First-principles data

DFT (PBEsol) gives CdAs2 (I4122) (1.5 GPa) a bulk modulus of 53 GPa.
PBEsol+DMFT predicts that MgRuPb2O6 (C2/m) has a largest lasting moment of a d shell in the paramagnet of 1.190 μB and a largest instantaneous moment of a d shell of 1.977 μB.
hybrid DFT (HSE06) gives In6GaAs3Sb4 (Cm) (1 GPa) a computed smallest direct gap of 0.197 eV.
DFT (PBEsol) predicts that FeOsRhGe (F-43m) has a formation energy of -0.04 eV/atom.
DFT (r2SCAN) gives Ba2GaSbO6 (Fm-3m) a computed smallest direct gap of 1.062 eV.
DFT (PBEsol) gives In5Ga (C2/m) a lowest optical phonon at the zone centre (negative if imaginary) of 24.29 cm⁻¹.
hybrid DFT (HSE06) gives ordered LaZnGe0.5Sn0.5 (P-6m2) an elastic constant C33 of 101.8 GPa, an elastic constant C44 of 52.96 GPa, a Poisson's ratio (Hill average) of 0.201, a longitudinal speed of sound in a polycrystal of 4.556 km/s, a transverse speed of sound in a polycrystal of 2.787 km/s and an elastic Debye temperature of 313.9 K.
In the lab, GeO2 (P42/mnm) shows a volume of 9.23 Å³/atom (diffraction). MS-B86bl gives GeO2 (Pnma) a volume of 10.4 Å³/atom.